orthorhombic iodine by r2SCAN+rVV10 => volume 40.7 A^3/atom [observed: volume 41.15 Å³/atom (100 K, diffraction)]
TiS3 [P21/m] by r2SCAN+rVV10 => volume 18.6 A^3/atom [observed: volume 18.12 Å³/atom (293 K, diffraction)]
4H-BaMnO3 [P63/mmc] by r2SCAN+U => volume 12.7 A^3/atom [observed: BaMnO3 (R-3m): volume 12.93 Å³/atom (diffraction)]
Mo7TeF48 [Im-3m] by HSE06+D3 => volume 18.4 A^3/atom
CaW15Rh48 [Fmm2] by r2SCAN meta-GGA => volume 14.1 A^3/atom
cesium aluminate (CsAlO2) [Fd-3m] by DFT (PBEsol) => volume 16.7 A^3/atom [observed: volume 16.60 Å³/atom (diffraction)]
BiAsS3 [Pnma] by r2SCAN+rVV10 => volume 24.8 A^3/atom
Rh2CdSn [Fm-3m] by r2SCAN meta-GGA => volume 16.3 A^3/atom
YTa63N64 [Fm-3m] by DFT (PBEsol) => volume 10.6 A^3/atom
Ca23NiGe4O32 [Cmmm] by HSE06 hybrid DFT => volume 13.7 A^3/atom
Hg8Zn3RuTe12 [P1], no spin by r2SCAN+rVV10 => volume 32.0 A^3/atom
KLi2BN2 [I4/mmm] by r2SCAN meta-GGA => volume 11.7 A^3/atom